Simulation summary

crystal, symmetry, case, expt., theory, remark, calculated lowest direct bandgap [eV]
InGaO3, R3m, -, "InGaO3 (β-Ga2O3 type, C2/m): band gap = 3.3 eV (approximate)", GW (G0W0@PBEsol), -, 2.961
HfSi2C3, P63mc, -, -, HSE, -, 1.722
trigonal GeSb4Te7, -, (0001) plane strained biaxially by -1%, -, r²SCAN, doubtful: the gap is so narrow that the bands may be crossed or inverted, 0.126
ordered Cd0.5Zn0.5Se, P3m1, -, "Cd0.5Zn0.5Se (alloy, F-43m): band gap = 2.1 eV (experimental value quoted from Adachi's 2009 compilation)", HSE06@PBE, -, 1.643
HfMoO5, I4mm, external pressure of 5 GPa, -, HSEsol, -, 2.320
rutile-type MgF2, -, -, optical gap = 11.8 eV (single crystal), HSE06@PBE, -, 9.055
SnPtS4, -, "sheet, in-plane strain: +2.4%, biaxial", -, HSE06@PBE, -, 2.602
ordered Ga0.5Al0.5P0.5Sb0.5, Pmm2, in the GaAlAsSb lattice, -, HSEsol, "doubtful: the step to a band edge, which was taken from another method's bands, may not hold here", 0.917
S, P3121, -, -, r²SCAN+D3(BJ), -, 2.459
ordered MgSe0.25Te0.75, Pmm2, -, -, HSE06@PBE, -, 2.877
β-quartz GeO2, P6222, -, "GeO2 (rutile, P42/mnm): band gap = 4.68 eV (10 K, optical absorption)", GGA-PBEsol, -, 2.912
ordered Hf0.25Ti0.75O2, Immm, -, -, HSE, -, 3.727
ordered PbS0.5Se0.5, R-3m, -, "PbS0.5Se0.5 (alloy, Fm-3m): band gap = 0.33 eV (300 K)", LAK, -, 0.934
B2 CsH, -, shear strain of +2.25% between the [110] and [001] directions, CsH (Fm-3m): band gap = 4.4 eV (at zero pressure), revPBE, -, 2.833
ordered Sn0.5Ge0.5O2, P21/c, (001) plane strained biaxially by -1.6%, -, HSE06@PBE, -, 2.933
cubic BaTiO3, -, shear strain of +1.5% between the [110] and [001] directions, "unstrained BaTiO3 (Pm-3m): band gap = 3.41 eV (thermal gap from high-temperature equilibrium conductivity (above 600 C), conductivity minimum vs PO2)", PBE+U, -, 2.117
ZrOS, P213, -, -, HSE06@PBE, -, 4.477
GaAl2BN4, Cm, -, -, PBE0@PBE, -, 4.986
Sb6STe8, -, "sheet, +2.4% biaxial strain in its plane", -, GGA-PBE, -, 0.666
Sn2Ge2Se3Te, Pm, +1.6% uniaxial strain along [010], -, rev-vdW-DF2, -, 0.482
SrHfO3, P4/mbm, -, "SrHfO3 (Pnma): band gap = 6.1 eV (film, spectroscopic ellipsometry)", PBE0@PBE, -, 6.401
ordered Mg0.5Zn0.5S0.5Se0.5, P3m1, (0001) plane strained biaxially by +2%, -, HSE06@PBE, -, 2.541
ordered ScIn0.5Ga0.5O3, R3, (10-10) plane strained biaxially by -2.25%, -, LDA, -, 3.080
ordered Sn0.25Ge0.75Se0.25S0.25Te0.5, Pm, -, -, HSE06@PBE, -, 1.196